Calculated properties

ordered Hg₀.₂Zn₀.₈Te (space group No. 119), under 2 GPa pressure
functional: SevenNet-0 (machine-learned potential)
V/N: 29.5 Å³ per atom

MoIrAl (space group Imma)
functional: MACE-MPA-0 (machine-learned potential)
V/N: 14.8 Å³ per atom

AlAs₂In₂N (space group No. 119)
functional: r2SCAN
V/N: 21.8 Å³ per atom

In2Au3As5 (space group R3m)
functional: r2SCAN
V/N: 25.7 Å³ per atom

Ge₂LaMn₂N (space group No. 65), biaxial ε_∥ = -2%, (001) plane
functional: r2SCAN
V/N: 15.6 Å³ per atom

GaLiPtZr (space group No. 216)
functional: r2SCAN
V/N: 15.7 Å³ per atom

Fe₂Mn (space group No. 63)
functional: HSE06
V/N: 9.7 Å³ per atom

Ga₅YZn (space group No. 123)
functional: PBEsol
V/N: 18.5 Å³ per atom

CaHf₂O₇Zr (space group No. 5)
functional: r2SCAN+rVV10
V/N: 15.1 Å³ per atom

orthorhombic Cu2GeSe3 (space group Imm2), -0.5% biaxial strain in the (001) plane
functional: BEEF-vdW
V/N: 22.9 Å³ per atom
experiment: unstrained Cu2GeSe3 (Cc): volume 21.48 Å³/atom (293 K, diffraction)

fcc Pt
functional: PET-MAD-S 1.6 (machine-learned potential)
V/N: 15.4 Å³ per atom
experiment: volume 15.09 Å³/atom (diffraction)

zircon-type O₄VY
functional: SOGGA
V/N: 13.1 Å³ per atom
experiment: volume 13.28 Å³/atom (diffraction)

TiAl (space group Fd-3m)
functional: PBEsol
V/N: 16.0 Å³ per atom

AlMgPb₂Y (space group No. 156)
functional: HSE06
V/N: 27.2 Å³ per atom

FScSe (space group No. 12), biaxial ε_∥ = +2.25%, (001) plane
functional: vdW-DF
V/N: 19.8 Å³ per atom

Au₂BiIn (space group No. 6), under 4 GPa pressure
functional: MACE-MPA-0 (machine-learned potential)
remark: doubtful: it relaxed to a cell whose proportions differ from the given one's by over 8%
V/N: 22.4 Å³ per atom

In₃SnSr₂ (space group No. 8)
functional: BEEF-vdW
V/N: 31.9 Å³ per atom

ILi (space group No. 164), uniaxial strain ε = +0.5% along [11̄00]
functional: r2SCAN+D3(BJ)
V/N: 31.9 Å³ per atom
experiment: unstrained ILi (Fm-3m): volume 27.00 Å³/atom (diffraction)

ordered Rb₀.₅K₀.₅Se₃ (space group No. 12)
functional: PBEsol
V/N: 30.0 Å³ per atom

AlAuPdZr (space group No. 216)
functional: r2SCAN
V/N: 17.3 Å³ per atom

gamma-CMo
functional: LDA
V/N: 10.0 Å³ per atom

HgInPTe (space group No. 160), biaxial ε_∥ = +1.5%, (101̄0) plane
functional: HSE12s
V/N: 30.4 Å³ per atom

Al₂AsIn₂PSb₂ (space group No. 42), uniaxial strain ε = -2% along [100]
functional: PET-OMat-S (machine-learned potential)
V/N: 28.5 Å³ per atom

AlAs₂Ga₂N (space group No. 119), under 10 GPa pressure
functional: PBEsol
V/N: 16.8 Å³ per atom